{"formula": "ordered W₀.₆Mo₀.₄", "sg": "Fmmm", "xc": "GGA-PBE", "unit cell dimension a [Å]": 3.175, "lattice parameter b [Å]": 4.495, "unit-cell edge length c [Å]": 22.46, "ρ [g/cm3]": 15.40, "average nearest-neighbour interatomic distance [Å]": 2.745}
{"formula": "TaWCo6", "sg": "P-6m2", "xc": "r²SCAN", "density of states within about 0.2 eV of the Fermi energy [states/eV per atom]": 0.435, "spin polarization near E_F [%]": -30.16, "maximum spin magnetic moment on a single atom [μB]": 0.737}
{"formula": "In₄NSb₃", "sg": "P4̄3m", "xc": "GGA-PBE", "average volume per atom [Å³/atom]": 30.2}
{"formula": "zinc-blende CdS", "sg": "F-43m", "case": "-2% uniaxial strain along [001]", "xc": "PBE+D3", "strain-induced change in total energy [meV atom⁻¹]": 0.777, "longitudinal stress in uniaxial tension (+) or compression (−) [GPa]": -0.470}
{"formula": "PtS₄Sn", "sg": "P2/m", "case": "-2% biaxial strain in the (001) plane", "xc": "PBE+D3(BJ)", "average volume per atom [Å³/atom]": 19.4}
{"formula": "NaOTl", "sg": "P6₃mc", "case": "+1% biaxial strain in the (0001) plane, other dimensions held", "xc": "PET-OMat-S (machine-learned potential)", "remark": "without LO-TO splitting", "highest phonon wavenumber at q = 0 (without LO–TO splitting) [cm-1]": 389}
{"formula": "O₆SrTi₂Zr", "sg": "P4/mmm", "xc": "MACE-MPA-0 (machine-learned potential)", "remark": "without LO-TO splitting", "highest phonon wavenumber at q = 0 (without LO–TO splitting) [cm-1]": 764}
{"formula": "Bi₄GeTe₇", "sg": "P3̄m1", "xc": "HSE06@PBE", "calculated VBM–CBM gap [eV]": 0.65, "observed": "band gap 0.22 eV (0 K)"}
{"formula": "W2Mo2S3Se5", "sg": "P3m1", "case": "+0.8% biaxial strain in the (0001) plane", "xc": "PBE+D3(BJ)", "(0001) out-of-plane strain [%]": -0.300}
{"formula": "cubic perovskite HfO₃Sr", "xc": "GGA-PBE", "unit cell dimension a [Å]": 4.139, "ρ [g/cm3]": 7.358, "average nearest-neighbour interatomic distance [Å]": 2.241, "observed": "a = 4.08 Å (perovskite, cubic perovskite cell); HfO3Sr (perovskite): density 7.74 g/cm³ (from unit-cell volume)"}
{"formula": "NbReS₄", "sg": "P6̄m2", "xc": "rev-vdW-DF2", "unit cell dimension a [Å]": 3.280, "unit-cell edge length c [Å]": 11.80, "ρ [g/cm3]": 6.154, "average nearest-neighbour interatomic distance [Å]": 2.436}
{"formula": "HfSi7C8", "sg": "Pm", "xc": "r²SCAN", "average electron effective mass [m_0]": 0.60}
{"formula": "Bi₂CaO₄", "sg": "Imma", "xc": "GGA-PBE", "remark": "without LO-TO splitting", "highest phonon wavenumber at q = 0 (without LO–TO splitting) [cm-1]": 504}
{"formula": "K", "sg": "Im-3m", "xc": "GGA-PBE", "density of states within about 0.2 eV of the Fermi energy [states/eV per atom]": 0.744, "average Fermi velocity [10⁵ m/s]": 8.272, "arithmetic mean of the Voigt and Reuss shear moduli [GPa]": 1.28, "VRH-averaged elastic modulus E [GPa]": 3.46, "C44 [GPa]": 2.85, "observed": "shear modulus 1.3 GPa (bcc), Young's modulus 3.6 GPa (bcc), C44 1.9 GPa (bcc, 298 K)"}
{"formula": "ordered Sn₀.₅Ge₀.₅Se", "sg": "Pmc2₁", "case": "+1% biaxial strain in the (001) plane, other dimensions held", "xc": "DFT-LDA", "hole effective mass (harmonic mean over directions) [m_0]": 0.346, "strain-induced change in total energy [meV atom⁻¹]": 1.529, "mean in-plane normal stress in the tension-positive convention [GPa]": 1.000}
{"formula": "LiTaO3", "sg": "R3c", "case": "at 12 GPa", "xc": "GGA-PBEsol", "average volume per atom [Å³/atom]": 9.7, "observed": "LiTaO3 (R3c) at ambient pressure: volume 10.56 Å³/atom (diffraction)"}
{"formula": "Br₂ClNi₂P", "case": "2D form, +3% uniaxial strain in its plane, at right angles to a shortest lattice vector", "xc": "RPBE", "calculated VBM–CBM gap [eV]": 0.00}
{"formula": "rock-salt NaF", "sg": "Fm-3m", "xc": "RPBE", "E_form [eV/atom]": -2.79, "observed": "formation enthalpy -576.5 kJ/mol (rocksalt, 298 K)"}
{"formula": "ordered Hf₀.₅Ti₀.₅Se₂", "sg": "Pc", "case": "on the lattice of HfTiS4", "xc": "HSE", "remark": "doubtful: the step to a band edge, which was taken from another method's bands, may not hold here", "calculated VBM–CBM gap [eV]": 0.62}
{"formula": "Ba₂HfO₆Pb", "sg": "P4/mmm", "case": "+1.2% uniaxial strain along [001]", "xc": "PET-OMAD-S+D3(BJ) (machine-learned potential)", "strain-induced change in total energy [meV atom⁻¹]": 1.570, "longitudinal stress in uniaxial tension (+) or compression (−) [GPa]": 2.794}
{"formula": "C15b Cu₄MgSn", "xc": "GGA-PBE", "unit cell dimension a [Å]": 7.095, "ρ [g/cm3]": 7.386, "average nearest-neighbour interatomic distance [Å]": 2.646, "smallest first-neighbour distance of tin [Å]": 2.943, "first-shell Sn bond distance (max.) [Å]": 3.072, "observed": "a = 7.044 Å (cubic, ordered Cu2Mg (C15) type, X-ray diffraction)"}
{"formula": "MgZnO2", "sg": "P3m1", "case": "-1.5% biaxial strain in the (0001) plane", "xc": "GGA-PBE", "calculated VBM–CBM gap [eV]": 1.81, "observed": "Mg0.5Zn0.5O (alloy): band gap 4.5 eV (film, metastable solid solution)"}
{"formula": "Ge₄PbSi₃", "sg": "Pmm2", "xc": "r²SCAN", "average volume per atom [Å³/atom]": 23.6}
{"formula": "ordered InP₀.₅As₀.₅", "sg": "P4̄m2", "case": "+0.75% uniaxial strain along [001]", "xc": "DFT-LDA", "remark": "without LO-TO splitting", "highest phonon wavenumber at q = 0 (without LO–TO splitting) [cm-1]": 305}
{"formula": "Co₁₀NiPd", "sg": "P3m1", "xc": "GGA-PBE", "average volume per atom [Å³/atom]": 11.3}
{"formula": "Cl₄CoLi₂", "sg": "Cmmm", "case": "-4.5% biaxial strain in the (001) plane", "xc": "r²SCAN", "remark": "doubtful", "hole effective mass (harmonic mean over directions) [m_0]": 6.447}
{"formula": "B11 AgTi", "sg": "P4/nmm", "case": "+2.25% uniaxial strain along [001]", "xc": "EAM (force field)", "average volume per atom [Å³/atom]": 17.8, "observed": "unstrained AgTi (P4/mmm): volume 17.17 Å³/atom (diffraction)"}
{"formula": "NbSi₆TaTi", "sg": "P2", "xc": "PET-OMat-S (machine-learned potential)", "average volume per atom [Å³/atom]": 14.6}
{"formula": "orthorhombic MgN₂Si", "case": "-3% biaxial strain in the (100) plane", "xc": "GGA-PBE", "hole effective mass (harmonic mean over directions) [m_0]": 1.325}
{"formula": "antifluorite Li₂Te", "case": "-1.5% uniaxial strain along [001]", "xc": "GGA-PBEsol", "ρ [g/cm3]": 3.531, "average nearest-neighbour interatomic distance [Å]": 2.785, "smallest first-neighbour distance of lithium [Å]": 2.785, "first-shell Li bond distance (max.) [Å]": 2.785, "average strain perpendicular to the loading direction [%]": 0.397, "observed": "unstrained Li2Te (fluorite, Fm-3m): density 3.39 g/cm³ (X-ray)"}
{"formula": "AlGaInP₃", "sg": "Cm", "xc": "PET-MAD-S 1.6 (machine-learned potential)", "arithmetic mean of the Voigt and Reuss shear moduli [GPa]": 41.08, "VRH-averaged elastic modulus E [GPa]": 104.0}
{"formula": "Al₂CaHfO₆", "sg": "P4/mmm", "xc": "GGA-PBEsol", "calculated direct band gap [eV]": 2.832}